According to PET-MAD-S 1.6 (machine-learned potential), spinel LiTi2O4 (Fd-3m, no. 227) has a volume per atom of 10.5 Å3/atom. Measurements on it find a volume of 10.55 Å³/atom (diffraction).
At the PBE+D3(BJ) level, hexagonal Ga2AlAs3 (P63mc, no. 186) shows a volume per atom of 23.0 Å3/atom.